Relaxed structures from a DFT study of Ba on Ta's site in Ta3N5 (Cmcm)

They can include metastable forms and reference structures, such as a clean host or a free molecule. Learned potentials proposed many of the starting structures, and made any amorphous part.

A periodic cell (BaN100Ta59, charge +1), relaxed in r2SCAN with forces of up to 0.13 eV/Å left:
160
Lattice="5.8084 -5.1308 10.2984 5.8084 -5.1308 -10.2984 13.553 5.1308 0" pbc="T T T"
N 5.79 -5.07 -10.012
Ta 15.469 -1.336 -9.687
N 13.547 -1.954 -9.541
Ba 5.801 -3.88 -7.724
Ta 13.508 -3.105 -7.723
Ta 9.685 -3.048 -7.723
N 11.609 -2.37 -7.723
N 15.431 -2.446 -7.723
N 9.623 -4.617 -6.394
N 13.52 -4.635 -6.388
N 15.532 0.513 -6.37
N 9.696 -1.962 -5.86
N 13.547 -1.954 -5.906
N 17.368 -2.023 -5.944
N 21.351 -2.018 -5.949
Ta 9.699 -6.463 -5.784
Ta 19.359 -1.831 -5.8
Ta 7.733 -1.379 -5.825
Ta 11.62 -1.338 -5.754
Ta 15.468 -1.336 -5.76
N 5.798 -2.028 -5.722
N 5.794 -5.07 -5.433
Ta 13.544 -3.741 -4.553
Ta 17.355 -3.814 -4.506
Ta 9.686 -3.707 -4.543
Ta 15.479 1.405 -4.503
N 19.356 -3.26 -4.406
N 11.624 -3.154 -4.381
N 15.472 -3.16 -4.397
Ta 5.807 -3.449 -4.297
N 3.82 -3.128 -4.291
N 7.785 -3.117 -4.313
N 13.548 2.02 -4.309
N 9.677 -5.583 -3.966
N 13.619 -5.588 -3.956
N 19.342 -0.458 -4.044
N 7.819 -0.464 -3.902
N 11.643 -0.474 -3.912
N 15.455 -0.477 -3.929
N 11.625 -7.676 -2.677
Ta 9.605 -7.063 -2.619
Ta 13.644 -7.085 -2.619
N 9.72 -2.69 -2.552
N 13.568 -2.709 -2.577
N 17.417 -2.699 -2.609
N 21.267 -2.662 -2.638
Ta 11.649 -2.028 -2.57
Ta 15.491 -2.014 -2.588
Ta 19.34 -1.916 -2.6
N 5.817 -2.546 -2.471
Ta 7.836 -1.954 -2.529
Ta 3.797 -1.932 -2.529
N 11.608 2.431 -2.54
N 15.458 2.468 -2.512
Ta 13.531 3.214 -2.548
N 19.354 -0.43 -1.273
N 9.6 -5.589 -1.243
N 13.628 -5.595 -1.246
N 17.45 -5.605 -1.236
N 21.263 -5.608 -1.219
N 3.867 -0.452 -1.182
N 7.81 -0.457 -1.192
N 11.616 -0.508 -1.23
N 15.521 -0.5 -1.238
Ta 11.615 -8.582 -0.853
N 9.628 -8.258 -0.858
N 13.593 -8.248 -0.834
N 3.892 -3.16 -0.751
N 11.638 -3.171 -0.752
N 15.507 -3.158 -0.766
N 19.356 -3.112 -0.839
N 9.662 1.97 -0.751
N 7.768 -3.142 -0.738
N 13.547 1.873 -0.743
Ta 9.696 -3.779 -0.617
Ta 13.573 -3.788 -0.632
Ta 17.438 -3.751 -0.645
Ta 5.836 -3.717 -0.59
Ta 21.286 -3.726 -0.644
Ta 11.545 1.317 -0.641
Ta 15.565 1.323 -0.642
Ta 7.734 1.39 -0.595
N 11.607 -7.159 0.574
Ta 17.429 -6.469 0.606
Ta 7.772 -1.357 0.638
Ta 11.629 -1.41 0.621
Ta 15.506 -1.41 0.615
Ta 19.364 -1.363 0.59
Ta 3.891 -1.332 0.635
N 15.505 -7.093 0.712
Ta 9.68 -6.516 0.67
Ta 13.541 -6.51 0.676
N 17.447 -1.984 0.744
N 21.272 -1.981 0.696
Ta 13.55 3.3 0.652
N 9.695 -1.972 0.781
N 13.573 -1.957 0.778
N 5.825 -1.949 0.77
N 11.559 3.107 0.796
N 15.543 3.113 0.8
N 9.734 -4.657 1.226
N 5.837 -4.643 1.216
N 13.528 -4.645 1.222
N 17.457 -4.628 1.219
N 21.34 -4.618 1.222
N 11.536 0.443 1.216
N 15.576 0.444 1.213
N 3.817 0.514 1.245
N 7.712 0.496 1.239
N 9.547 -7.372 2.575
N 13.661 -7.366 2.575
Ta 5.853 -3.127 2.575
Ta 9.705 -3.125 2.575
Ta 13.565 -3.118 2.575
Ta 17.447 -3.107 2.576
Ta 21.279 -3.064 2.575
N 3.929 -2.455 2.575
N 7.767 -2.437 2.575
N 11.636 -2.447 2.575
N 15.519 -2.444 2.575
N 19.364 -2.345 2.575
Ta 11.462 1.935 2.576
Ta 15.634 1.931 2.575
N 13.552 2.566 2.575
N 9.73 -4.657 3.923
N 5.837 -4.643 3.935
N 13.527 -4.645 3.928
N 17.456 -4.629 3.932
N 11.534 0.444 3.935
N 15.574 0.444 3.936
N 9.695 -1.973 4.369
N 13.573 -1.957 4.372
N 17.447 -1.984 4.406
N 5.825 -1.948 4.38
Ta 9.679 -6.516 4.478
N 21.271 -1.981 4.455
Ta 7.772 -1.357 4.512
Ta 11.628 -1.41 4.529
Ta 15.505 -1.41 4.535
Ta 19.363 -1.363 4.561
Ta 5.837 -3.717 5.74
Ta 9.696 -3.78 5.767
Ta 13.573 -3.787 5.782
Ta 17.438 -3.751 5.796
Ta 15.566 1.322 5.793
N 3.892 -3.16 5.9
N 11.638 -3.171 5.902
N 15.506 -3.157 5.916
N 7.769 -3.142 5.889
N 9.602 -5.59 6.393
N 11.618 -0.508 6.38
N 15.523 -0.501 6.388
N 19.354 -0.43 6.424
N 9.719 -2.69 7.702
N 13.567 -2.709 7.727
Ta 11.649 -2.028 7.72
Ta 15.491 -2.014 7.739
N 19.34 -0.456 9.194
N 11.624 -3.154 9.531
Ta 9.685 -3.707 9.694

A periodic cell (BaN50Ta29, charge +1), relaxed in r2SCAN with forces of up to 0.98 eV/Å left:
80
Lattice="0 -10.2616 0 0 0 10.2984 -9.6807 -5.1308 0" pbc="T T T"
Ta -0.019 -1.499 0.427
N -9.662 -12.293 0.596
Ta -3.883 -11.626 0.572
Ta -5.781 -6.488 0.588
N -5.785 -12.252 0.679
Ta -7.783 -11.697 0.654
N -7.745 -7.093 0.711
N -3.876 -7.13 0.688
Ta -1.868 -6.592 0.663
N -1.953 -2.054 0.682
N -0.355 -9.983 0.854
N -7.718 -9.791 1.195
N -3.853 -9.787 1.204
N -1.948 -4.695 1.194
N -5.833 -4.639 1.211
Ta -5.784 -13.314 2.545
Ta -7.655 -8.273 2.466
Ta -3.862 -8.203 2.542
N -5.795 -7.526 2.527
Ta -2.022 -3.176 2.463
N -0.003 -2.556 2.479
N -3.869 -2.412 2.53
N -7.581 -12.439 2.574
N -2.027 -7.404 2.572
Ba -9.504 -14.046 2.83
N -7.683 -9.725 3.909
N -3.843 -9.745 3.885
N -5.877 -4.604 3.889
N -1.95 -4.615 3.907
N -7.723 -7.019 4.314
N -1.965 -1.922 4.323
N -5.763 -12.223 4.404
N -3.897 -7.098 4.38
Ta -1.943 -6.479 4.416
Ta -0.005 -1.972 4.373
Ta -7.69 -11.579 4.453
Ta -3.871 -11.579 4.517
Ta -5.787 -6.452 4.505
N -9.664 -12.072 4.635
N -0.04 -0.051 5.07
Ta -3.886 -8.857 5.722
Ta -5.805 -3.733 5.733
Ta -7.644 -8.935 5.788
Ta -2.042 -3.806 5.79
N -7.71 -13.416 5.919
N -9.671 -8.394 5.867
N -1.976 -8.273 5.911
N -5.8 -8.236 5.866
N -3.881 -3.126 5.875
Ta -0.009 -8.389 6.03
N -3.852 -10.715 6.345
N -5.786 -5.588 6.343
N -0.085 -0.283 6.313
N -7.541 -10.723 6.375
N -2.156 -5.6 6.352
N -5.76 -12.942 7.7
Ta -3.844 -12.244 7.697
N -7.716 -7.859 7.678
N -3.924 -7.829 7.698
Ta -5.806 -7.11 7.699
Ta -2.069 -7.064 7.748
N -1.943 -2.712 7.671
Ta -7.607 -12.213 7.77
N -0.007 -7.547 7.775
Ta -9.651 -7.298 7.776
N -9.547 -5.684 8.82
N -3.871 -10.745 9.043
N -5.797 -5.61 9.047
N -7.633 -10.743 9.066
N -2.039 -5.632 9.074
N -1.959 -8.319 9.448
N 0.001 -3.274 9.448
N -7.74 -13.454 9.486
N -5.807 -8.284 9.507
N -3.877 -3.178 9.48
Ta -0.038 -8.92 9.597
Ta -7.678 -8.929 9.658
Ta -3.88 -8.893 9.676
Ta -5.814 -3.764 9.672
Ta -2.009 -3.809 9.654

A periodic cell (BaN100Ta59, charge +1), relaxed in r2SCAN with forces of up to 0.30 eV/Å left:
160
Lattice="5.8084 -5.1308 10.2984 5.8084 -5.1308 -10.2984 13.553 5.1308 0" pbc="T T T"
Ta 15.486 -1.387 -9.704
N 13.559 -1.988 -9.557
N 18.923 0.269 -9.381
N 15.467 -2.465 -7.751
Ta 13.539 -3.132 -7.726
Ta 9.72 -3.046 -7.714
N 11.637 -2.388 -7.736
Ba 6.032 -3.812 -7.419
N 13.544 -4.663 -6.384
N 9.619 -4.618 -6.387
N 15.532 0.48 -6.403
N 21.324 -1.901 -5.964
N 13.562 -1.991 -5.922
Ta 19.352 -1.996 -5.9
N 17.388 -1.949 -5.95
Ta 9.706 -6.462 -5.775
N 9.74 -1.98 -5.84
Ta 11.643 -1.358 -5.76
Ta 15.466 -1.354 -5.78
Ta 7.8 -1.315 -5.801
N 5.829 -1.827 -5.635
N 19.337 -0.081 -5.124
Ta 15.468 1.371 -4.557
Ta 13.547 -3.791 -4.543
Ta 17.342 -3.843 -4.507
Ta 9.712 -3.741 -4.53
N 19.36 -3.254 -4.385
N 3.835 -3.17 -4.357
N 11.647 -3.172 -4.383
N 15.481 -3.182 -4.405
N 13.534 1.95 -4.433
N 7.789 -3.174 -4.333
Ta 5.807 -3.264 -4.227
N 9.728 -5.613 -3.951
N 13.556 -5.633 -3.935
N 11.646 -0.481 -3.929
N 15.469 -0.501 -3.948
N 7.916 -0.438 -3.895
N 19.307 -0.281 -3.887
N 11.61 -7.839 -2.623
Ta 13.547 -7.162 -2.564
Ta 9.698 -7.134 -2.582
N 9.733 -2.695 -2.57
N 13.576 -2.723 -2.583
N 17.422 -2.721 -2.6
N 21.294 -2.689 -2.621
Ta 11.665 -2.032 -2.581
Ta 15.482 -2.031 -2.594
N 11.596 2.389 -2.589
N 15.463 2.387 -2.591
Ta 13.535 3.081 -2.626
N 5.806 -2.429 -2.461
Ta 3.745 -1.914 -2.533
Ta 7.89 -1.932 -2.523
Ta 19.365 -2.126 -2.431
N 15.496 -0.514 -1.25
N 19.369 -0.503 -1.288
N 9.666 -5.643 -1.236
N 13.587 -5.638 -1.242
N 17.428 -5.633 -1.248
N 21.29 -5.634 -1.238
N 3.818 -0.467 -1.186
N 7.825 -0.473 -1.19
N 11.622 -0.527 -1.24
N 9.667 -8.308 -0.829
N 13.535 -8.318 -0.768
N 3.873 -3.187 -0.782
N 7.752 -3.187 -0.783
N 11.625 -3.201 -0.774
N 15.487 -3.18 -0.769
N 19.361 -3.205 -0.768
N 9.668 1.948 -0.787
N 13.543 1.877 -0.822
Ta 11.582 -8.95 -0.664
Ta 11.589 1.325 -0.663
Ta 15.514 1.324 -0.66
Ta 5.813 -3.765 -0.608
Ta 9.687 -3.828 -0.609
Ta 13.548 -3.824 -0.624
Ta 17.386 -3.805 -0.615
Ta 21.344 -3.79 -0.598
Ta 7.738 1.381 -0.598
Ta 13.529 3.637 0.433
Ta 17.421 -6.521 0.595
Ta 7.754 -1.386 0.636
Ta 11.611 -1.434 0.585
Ta 15.496 -1.42 0.593
Ta 19.379 -1.399 0.633
Ta 3.872 -1.345 0.634
N 11.631 -7.176 0.652
N 15.51 -7.129 0.706
Ta 9.757 -6.571 0.686
Ta 13.494 -6.549 0.678
N 5.809 -1.979 0.732
N 13.559 -1.968 0.749
N 17.434 -1.997 0.73
N 21.296 -2.007 0.709
N 11.59 3.048 0.716
N 9.68 -2.002 0.751
N 15.484 3.15 0.755
N 5.82 -4.661 1.181
N 9.739 -4.679 1.222
N 13.506 -4.652 1.218
N 17.408 -4.666 1.21
N 21.349 -4.67 1.216
N 11.532 0.415 1.201
N 15.565 0.445 1.193
N 7.712 0.467 1.234
N 3.835 0.491 1.258
N 3.894 -2.458 2.548
N 19.358 -2.41 2.534
Ta 11.518 1.917 2.484
Ta 15.581 1.944 2.489
N 13.544 2.512 2.52
N 9.59 -7.417 2.605
N 13.736 -7.298 2.611
Ta 5.831 -3.126 2.568
Ta 9.687 -3.135 2.557
Ta 13.548 -3.115 2.551
Ta 17.424 -3.121 2.556
Ta 21.315 -3.084 2.565
N 7.751 -2.448 2.553
N 11.618 -2.442 2.565
N 15.494 -2.429 2.555
N 5.833 -4.652 3.883
N 17.427 -4.653 3.9
N 9.688 -4.646 3.918
N 13.568 -4.614 3.927
N 11.574 0.462 3.938
N 15.52 0.489 3.935
N 5.814 -1.97 4.346
N 9.677 -1.983 4.362
N 17.42 -1.987 4.352
N 21.261 -1.999 4.412
N 13.554 -1.95 4.366
Ta 9.669 -6.497 4.451
Ta 7.754 -1.386 4.529
Ta 11.609 -1.412 4.507
Ta 15.489 -1.392 4.498
Ta 19.35 -1.372 4.502
Ta 5.818 -3.776 5.741
Ta 17.419 -3.767 5.745
Ta 9.655 -3.778 5.774
Ta 13.565 -3.751 5.785
Ta 15.58 1.308 5.793
N 3.886 -3.158 5.866
N 7.735 -3.16 5.882
N 11.611 -3.175 5.899
N 15.492 -3.127 5.88
N 19.293 -0.497 6.32
N 9.507 -5.596 6.385
N 11.569 -0.524 6.378
N 15.547 -0.501 6.378
N 9.669 -2.726 7.72
N 13.55 -2.707 7.716
Ta 11.605 -2.063 7.719
Ta 15.484 -2.043 7.718
N 19.552 -0.554 8.929
N 11.618 -3.184 9.52
Ta 9.651 -3.723 9.707

A periodic cell (BaN50Ta29, charge +1), relaxed in r2SCAN with forces of up to 0.40 eV/Å left:
80
Lattice="0 -10.2616 0 0 0 10.2984 -9.6807 -5.1308 0" pbc="T T T"
N -8.901 -13.476 0.173
N -9.605 -12.192 0.413
Ta -9.648 -7.206 0.567
Ta -5.767 -6.514 0.618
N -5.84 -12.278 0.741
Ta -3.898 -11.638 0.661
N -3.834 -7.148 0.688
Ta -1.867 -6.504 0.696
N -7.675 -7.171 0.784
N -1.98 -2.004 0.808
Ta -7.742 -11.565 0.89
N -5.931 -4.662 1.242
N -1.857 -4.657 1.234
N -3.706 -9.78 1.261
N -7.76 -9.723 1.29
Ba -0.659 -9.445 1.927
Ta -5.871 -13.371 2.612
Ta -3.886 -8.196 2.591
N -5.778 -7.514 2.595
N -2.072 -7.355 2.569
Ta -2.052 -3.128 2.645
N -3.918 -2.456 2.6
N -7.676 -12.537 2.653
Ta -7.645 -8.226 2.673
N -9.671 -7.541 2.664
N -3.87 -9.764 3.929
N -7.71 -9.739 3.976
N -5.806 -4.636 3.961
N -1.956 -4.612 3.959
N -9.511 -15.093 4.202
N -5.797 -12.23 4.448
N -3.897 -7.11 4.448
N -1.97 -1.943 4.401
Ta -7.775 -11.642 4.49
N -7.698 -7.113 4.451
N -0.014 -7.024 4.53
Ta -9.66 -6.677 4.49
Ta -1.908 -6.513 4.46
Ta -3.911 -11.594 4.577
Ta -5.771 -6.46 4.594
Ta -9.676 -13.862 5.655
Ta -3.868 -8.864 5.781
Ta -7.721 -8.842 5.816
Ta -5.825 -3.728 5.797
Ta -1.972 -3.718 5.8
N -7.719 -13.372 5.907
N -1.967 -8.27 5.877
N -5.816 -8.282 5.977
N -3.87 -3.149 5.963
N -0.008 -3.02 6.012
N -7.738 -10.671 6.405
N -3.889 -10.733 6.406
N -5.811 -5.591 6.416
N -2.002 -5.552 6.366
N -0.066 -0.152 7
N -0.024 -7.499 7.544
Ta -7.714 -12.135 7.681
N -3.871 -7.838 7.742
Ta -5.782 -7.127 7.745
Ta -1.987 -7.014 7.663
N -5.834 -12.967 7.775
Ta -3.906 -12.251 7.753
N -7.747 -7.799 7.815
N -1.954 -2.672 7.817
Ta -0.013 -1.936 7.804
Ta -0.096 -9.205 8.722
N -3.909 -10.774 9.124
N -2.176 -5.659 9.1
N -5.765 -5.615 9.098
N -7.524 -10.831 9.186
N -7.944 -13.575 9.358
N -1.82 -8.482 9.404
N -9.679 -8.567 9.512
N -5.741 -8.319 9.545
Ta -7.586 -8.983 9.61
N -9.659 -5.829 9.581
Ta -2.09 -3.844 9.637
N -3.945 -3.203 9.582
Ta -3.779 -8.899 9.672
Ta -5.861 -3.775 9.716

A periodic cell (BaN50Ta29, charge +1), relaxed in HSE06 with forces of up to 0.12 eV/Å left:
80
Lattice="0 -10.2616 0 0 0 10.2984 -9.6807 -5.1308 0" pbc="T T T"
N -9.676 -15.323 0.215
Ta -3.878 -11.622 0.622
N -0.014 -7.118 0.612
Ta -5.817 -6.492 0.619
Ta -0.005 -1.812 0.612
Ta -7.72 -11.648 0.706
N -3.914 -7.119 0.743
Ta -1.974 -6.516 0.712
N -5.787 -12.239 0.75
N -7.718 -7.165 0.795
N -1.979 -2.027 0.793
N -7.743 -9.794 1.228
N -3.836 -9.774 1.239
N -1.958 -4.659 1.226
N -5.876 -4.641 1.236
N -7.643 -12.55 2.588
Ba -0.02 -9.047 2.591
Ta -7.659 -8.302 2.584
Ta -3.892 -8.227 2.588
N -5.805 -7.557 2.587
N -2.071 -7.402 2.588
Ta -2.05 -3.169 2.585
Ta -5.822 -3.097 2.587
N -0.01 -2.473 2.589
N -3.895 -2.437 2.587
N -3.827 -9.774 3.937
N -5.873 -4.641 3.942
N -7.744 -9.792 3.953
N -1.942 -4.658 3.953
N -5.785 -12.239 4.423
N -7.72 -7.165 4.378
N -3.917 -7.119 4.429
N -1.979 -2.031 4.385
Ta -7.719 -11.648 4.475
Ta -1.976 -6.512 4.468
Ta -3.876 -11.622 4.558
N -0.014 -7.112 4.564
Ta -5.82 -6.491 4.561
Ta -0.004 -1.812 4.57
N 0.001 -10.191 4.973
Ta -7.688 -8.927 5.83
Ta -3.9 -8.874 5.767
Ta -2.016 -3.792 5.83
Ta -5.808 -3.744 5.77
Ta -0.017 -8.482 5.946
N -5.818 -8.269 5.933
N -3.881 -3.143 5.931
N -7.697 -13.381 5.977
N -2.002 -8.257 5.984
N -0.005 -3.223 5.983
N -0.001 -0.475 6.31
N -7.61 -10.736 6.375
N -3.88 -10.73 6.372
N -5.817 -5.596 6.375
N -2.11 -5.604 6.372
N -5.741 -12.941 7.739
Ta -7.57 -12.196 7.741
Ta -3.828 -12.218 7.739
N -7.747 -7.811 7.742
N -3.954 -7.821 7.738
N -0.01 -7.545 7.737
Ta -5.852 -7.091 7.738
Ta -2.118 -7.059 7.739
N -1.945 -2.672 7.74
Ta 0 -1.837 7.738
N -7.606 -10.734 9.1
N -3.873 -10.73 9.101
N -5.815 -5.597 9.099
N -2.094 -5.602 9.1
N 0.001 -0.464 9.166
N -7.699 -13.384 9.497
Ta -0.02 -8.491 9.526
N -5.818 -8.27 9.545
N -2.002 -8.257 9.491
N -0.007 -3.221 9.496
N -3.882 -3.146 9.546
Ta -7.688 -8.923 9.642
Ta -2.019 -3.792 9.645
Ta -3.902 -8.874 9.704
Ta -5.81 -3.745 9.702

A periodic cell (BaN50Ta29, net moment 1 μB), relaxed in HSE06 with forces of up to 0.28 eV/Å left:
80
Lattice="0 -10.2616 0 0 0 10.2984 -9.6807 -5.1308 0" pbc="T T T"
N -9.572 -15.244 0.534
N -0.014 -7.07 0.544
Ta -3.884 -11.592 0.602
Ta -5.794 -6.467 0.592
N -5.787 -12.232 0.728
Ta -7.76 -11.648 0.665
N -3.903 -7.107 0.697
Ta -9.665 -6.806 0.708
Ta -1.932 -6.491 0.654
N -7.686 -7.169 0.783
N -1.977 -1.985 0.79
N -7.733 -9.788 1.225
N -3.829 -9.747 1.224
N -5.851 -4.626 1.218
N -1.95 -4.63 1.218
Ta -5.838 -13.327 2.574
N -7.632 -12.49 2.574
Ba -0.109 -8.802 2.563
Ta -7.623 -8.284 2.573
Ta -3.879 -8.183 2.574
N -9.67 -7.561 2.577
N -5.781 -7.539 2.573
N -2.116 -7.27 2.574
Ta -2.069 -3.129 2.572
N -3.904 -2.422 2.574
N -7.733 -9.787 3.925
N -3.823 -9.747 3.924
N -5.85 -4.627 3.933
N -1.946 -4.628 3.933
N -5.787 -12.232 4.419
N -7.687 -7.172 4.365
N -3.905 -7.107 4.449
Ta -9.667 -6.803 4.447
N -1.978 -1.983 4.359
Ta -7.761 -11.646 4.487
Ta -1.935 -6.489 4.496
N -9.558 -15.239 4.614
Ta -3.885 -11.592 4.55
N -0.015 -7.075 4.6
Ta -5.798 -6.467 4.559
Ta -7.676 -8.907 5.761
Ta -3.865 -8.853 5.759
Ta -2.007 -3.762 5.766
Ta -5.816 -3.729 5.758
Ta -9.675 -13.815 5.892
N -5.801 -8.278 5.939
N -9.676 -8.249 5.894
N -3.878 -3.134 5.917
N -7.701 -13.37 5.958
N -1.97 -8.242 5.957
N -7.661 -10.711 6.369
N -3.862 -10.724 6.366
N -5.825 -5.593 6.371
N -2.033 -5.563 6.378
N -0.079 -0.238 7.069
N -5.763 -12.921 7.725
N -9.672 -12.753 7.725
Ta -7.657 -12.193 7.726
Ta -3.859 -12.246 7.725
N -7.74 -7.865 7.724
N -3.903 -7.785 7.725
Ta -9.677 -7.299 7.725
Ta -5.808 -7.125 7.724
Ta -2.002 -7.063 7.725
N -1.945 -2.737 7.725
N -0.045 -0.238 8.373
N -7.654 -10.709 9.078
N -3.857 -10.725 9.081
N -5.821 -5.594 9.075
N -2.033 -5.563 9.07
N -7.701 -13.371 9.492
N -5.802 -8.277 9.511
N -1.97 -8.246 9.488
N -3.879 -3.135 9.533
Ta -9.676 -13.818 9.559
N -9.678 -8.247 9.555
Ta -7.676 -8.905 9.683
Ta -3.866 -8.853 9.685
Ta -2.011 -3.761 9.681
Ta -5.818 -3.73 9.687

A periodic cell (BaN50Ta29, charge -1), relaxed in HSE06 with forces of up to 0.17 eV/Å left:
80
Lattice="0 -10.2616 0 0 0 10.2984 -9.6807 -5.1308 0" pbc="T T T"
N -9.482 -5.086 0.249
Ta -3.871 -11.605 0.615
N -0.031 -7.143 0.621
Ta -9.619 -6.973 0.609
Ta -5.819 -6.461 0.585
N -5.773 -12.231 0.748
N -3.93 -7.093 0.712
Ta -1.944 -6.488 0.694
Ta -7.755 -11.687 0.753
N -7.672 -7.214 0.776
N -1.944 -1.906 0.818
N -7.757 -9.809 1.237
N -3.822 -9.729 1.238
N -5.84 -4.622 1.222
N -1.937 -4.611 1.208
Ba -1.16 -9.563 2.297
Ta -5.81 -13.328 2.594
N -7.604 -12.515 2.587
Ta -7.732 -8.29 2.637
Ta -4 -8.112 2.605
N -9.652 -7.598 2.572
N -5.858 -7.482 2.609
N -2.183 -7.24 2.58
Ta -1.974 -3.114 2.626
N -3.855 -2.408 2.597
N -3.799 -9.726 3.901
N -5.794 -4.625 3.942
N -7.747 -9.784 3.954
N -1.9 -4.595 3.964
N -9.333 -15.027 4.137
N -1.884 -1.865 4.35
N -5.759 -12.221 4.425
N -7.728 -7.166 4.444
Ta -7.779 -11.678 4.455
N -3.932 -7.093 4.459
N -0.012 -7.041 4.541
Ta -1.878 -6.51 4.477
Ta -3.854 -11.585 4.551
Ta -5.823 -6.456 4.584
Ta -9.616 -6.537 4.74
Ta -9.61 -13.965 5.697
Ta -7.716 -8.906 5.81
Ta -3.867 -8.834 5.761
Ta -1.928 -3.764 5.807
Ta -5.762 -3.712 5.757
N -7.689 -13.401 5.911
N -1.927 -8.261 5.887
N -3.817 -3.103 5.904
N -9.666 -8.291 6.024
N -5.81 -8.28 5.959
N -7.659 -10.738 6.367
N -3.863 -10.701 6.364
N -5.807 -5.571 6.389
N -2.011 -5.576 6.386
N -0.085 -0.451 6.521
N -5.742 -12.94 7.708
N -9.654 -12.821 7.678
Ta -7.636 -12.215 7.684
Ta -3.822 -12.216 7.727
N -3.877 -7.806 7.705
Ta -5.819 -7.115 7.728
Ta -1.979 -7.102 7.67
N -7.724 -7.814 7.759
Ta -9.656 -7.07 7.779
N -1.937 -2.669 7.764
N -7.61 -10.76 9.077
N -3.859 -10.715 9.091
N -5.816 -5.582 9.079
N -2.05 -5.599 9.055
N -9.6 -5.605 9.186
Ta -9.647 -13.685 9.516
N -7.679 -13.354 9.502
N -9.668 -8.416 9.534
N -5.786 -8.282 9.504
N -1.964 -8.249 9.512
Ta -2.002 -3.813 9.64
N -3.867 -3.119 9.552
Ta -7.656 -8.977 9.663
Ta -3.87 -8.85 9.686
Ta -5.8 -3.719 9.698

A periodic cell (BaN50Ta29, charge -3), relaxed in HSE06 with forces of up to 0.11 eV/Å left:
80
Lattice="0 -10.2616 0 0 0 10.2984 -9.6807 -5.1308 0" pbc="T T T"
Ta -9.577 -6.545 0.469
Ta -3.865 -11.607 0.594
N -0.014 -7.042 0.61
Ta -5.819 -6.45 0.564
N -5.766 -12.24 0.716
Ta -7.797 -11.683 0.714
N -7.697 -7.178 0.72
N -3.941 -7.1 0.687
Ta -1.87 -6.518 0.682
N -1.891 -1.822 0.822
N -9.285 -15.018 1.013
N -7.777 -9.787 1.219
N -3.905 -9.731 1.23
N -5.798 -4.62 1.212
N -1.909 -4.593 1.201
Ta -5.796 -13.314 2.572
N -7.573 -12.475 2.573
Ba -1.437 -9.67 2.575
Ta -7.799 -8.261 2.572
Ta -4.054 -8.087 2.572
N -9.648 -7.564 2.57
N -5.882 -7.446 2.571
N -2.22 -7.216 2.572
Ta -1.912 -3.085 2.57
N -3.843 -2.389 2.57
N -7.771 -9.786 3.925
N -3.9 -9.731 3.914
N -5.799 -4.622 3.934
N -1.903 -4.592 3.946
N -9.285 -15.02 4.132
N -1.893 -1.823 4.321
N -5.766 -12.239 4.426
Ta -7.798 -11.682 4.434
N -7.699 -7.179 4.422
N -3.942 -7.101 4.454
N -0.015 -7.041 4.532
Ta -1.872 -6.515 4.463
Ta -3.866 -11.605 4.554
Ta -5.821 -6.452 4.582
Ta -9.583 -6.547 4.681
Ta -9.601 -14.027 5.731
Ta -7.714 -8.944 5.771
Ta -3.863 -8.847 5.762
Ta -1.929 -3.807 5.786
Ta -5.776 -3.714 5.753
N -7.692 -13.403 5.926
N -9.667 -8.343 5.931
N -1.916 -8.292 5.864
N -3.825 -3.115 5.892
N -5.803 -8.295 5.964
N -7.665 -10.754 6.371
N -3.849 -10.716 6.369
N -5.803 -5.58 6.384
N -1.989 -5.602 6.393
N -0.065 -0.503 6.457
N -5.75 -12.951 7.722
N -9.651 -12.889 7.72
Ta -7.709 -12.25 7.722
Ta -3.826 -12.245 7.723
N -7.73 -7.812 7.723
N -3.843 -7.823 7.722
Ta -9.674 -7.166 7.723
Ta -5.807 -7.15 7.723
Ta -1.892 -7.139 7.722
N -1.938 -2.707 7.721
N -1.982 -5.601 9.048
N -0.063 -0.504 8.987
N -7.66 -10.754 9.07
N -3.844 -10.716 9.073
N -5.806 -5.581 9.056
N -7.693 -13.404 9.517
N -9.668 -8.344 9.514
N -5.803 -8.295 9.481
N -1.916 -8.29 9.58
N -3.827 -3.117 9.551
Ta -9.603 -14.026 9.71
Ta -7.716 -8.944 9.669
Ta -3.865 -8.847 9.678
Ta -1.93 -3.806 9.66
Ta -5.778 -3.715 9.688
